β-gallium monosulfide, ultrathin sheet, 1 layer by DFT-PBE => ionization energy 6.3 eV; vs experimental value: GaS (P63/mmc): ionisation energy = 6.5 eV (ultraviolet photoemission in ultrahigh vacuum)